Within PBEsol, Mg$_{2}$Sc$_{3}$CrS$_{8}$ (space group R$\bar{3}$m) (temperature: 300) (remark: without scattering by spins) is found to have a phonon thermal conductivity κ$_{ph}$ in the best heat-conducting direction at 300 K (Boltzmann transport, PBEsol functional) of 8.63 W/mK, an average lattice thermal conductivity of the isotopically pure crystal at 300 K (BTE, PBEsol) of 8.48 W/mK, a κ$_{lat}$ (a axis, 300 K, PBEsol BTE) of 8.63 W/mK, a lattice thermal conductivity along the b axis at 300 K from the Boltzmann transport equation with PBEsol of 8.63 W/mK and a c-axis lattice thermal conductivity at 300 K (BTE, PBEsol) of 8.08 W/mK. Within Boltzmann equation in r²SCAN, AuScO$_{2}$ (space group P6$_{3}$/mmc) is found to have a relative coherence contribution to the lattice thermal conductivity at 300 K (BTE, r2SCAN) of 1.03 %, a ratio of maximum to minimum directional lattice thermal conductivity at 300 K from the Boltzmann transport equation with the r2SCAN functional of 1.63, a minimum principal component of κ$_{ph}$(300 K) from the BTE at the r²SCAN level of 15.30 W/mK, a mean relative phonon linewidth at 300 K (r2SCAN) of 1.5 % and a mean κ$_{lat}$ at T = 300 K obtained by solving the phonon Boltzmann equation with r2SCAN force constants of 18.52 W/mK. Ba$_{3}$Hf$_{2}$O$_{7}$ (space group I4/mmm) was studied in r²SCAN0, where its computed smallest direct band-gap energy E$_{g}$,dir equals 6.33 eV, its ρ equals 7.79 g cm⁻³ and its E$_{hull}$ (compound itself excluded from the hull) equals -1 meV/atom. BeHCl (space group Cmc2$_{1}$) was studied in r²SCAN+rVV10, where its magnetization M equals 0.0 μB per atom. Within r²SCAN+rVV10, Ba$_{3}$Sn$_{2}$P$_{4}$ (space group P2$_{1}$/c) is found to have a magnetization M of 0.0 μB per atom. Within DD-RSH-CAM with spin-orbit coupling, MgGa$_{2}$SiN$_{4}$ (space group Pmn2$_{1}$) is found to have a computed band gap of 5.1 eV. Within an optimally tuned hybrid (PBE-based), Mg$_{2}$HgF$_{6}$ (space group P$\bar{3}$1m) is found to have a tuned short-range Hartree–Fock exchange fraction of 43.8 % and a spread Ω of the Wannier function used in the optimal tuning of 0.55 Å². Within phonons alone in r²SCAN, at 300 K, Sc3Ga3Al (space group Cmcm) is found to have an electron mean free path λ at 300 K (r2SCAN) of 4.5 nm. Within Boltzmann equation in r²SCAN, La$_{2}$MgGeO$_{6}$ (space group P2$_{1}$/c) (temperature: 300) is found to have a mean κ$_{lat}$ at T = 300 K obtained by solving the phonon Boltzmann equation with r2SCAN force constants of 3.61 W/mK, a r2SCAN phonon thermal conductivity κ$_{ph}$ in the direction of poorest heat conduction at 300 K of 2.79 W/mK, a ratio of maximum to minimum directional lattice thermal conductivity at 300 K from the Boltzmann transport equation with the r2SCAN functional of 1.47, an average phonon broadening relative to mode frequency at 300 K from the BTE with the r2SCAN functional of 2.67 % and a relative coherence contribution to the lattice thermal conductivity at 300 K (BTE, r2SCAN) of 13.18 %. Within HSE06+D3, ordered CuIn$_{0.5}$Ga$_{0.5}$Te$_{2}$ (space group I$\bar{4}$) is found to have a computed smallest direct band-gap energy E$_{g}$,dir of 1.42 eV, a ρ of 6.18 g cm⁻³ and an E$_{hull}$ (compound itself excluded from the hull) of 4 meV/atom. As measured, CuIn0.5Ga0.5Te2 (alloy, I-42d) has a band gap of 1.27 eV (film, optical absorption). NbTe$_{4}$Br (space group C2/c) was studied in r²SCAN+rVV10, where its incompressibility equals 24 GPa. Within r²SCAN+rVV10, Ca$_{3}$PbTi$_{4}$O$_{12}$ (space group Pm) is found to have a computed band gap of 2.1 eV. ordered HgTe$_{0.25}$S$_{0.75}$ (space group I$\bar{4}$2m) was studied in HSE06, where its computed band gap equals 0.2 eV. Within r2SCAN, Sr$_{2}$Zn$_{7}$(10$\bar{1}$1) (space group R$\bar{3}$m) is found to have a surface formation energy of 0.7 J m⁻². Within HSE06, LiTbS$_{2}$ (space group R$\bar{3}$m) (remark: 4f levels left out) is found to have a computed band gap of 2.8 eV. SrLaCoO4 (space group I4mm) was studied in r²SCAN+U, where its average volume per atom equals 13 Å³/atom.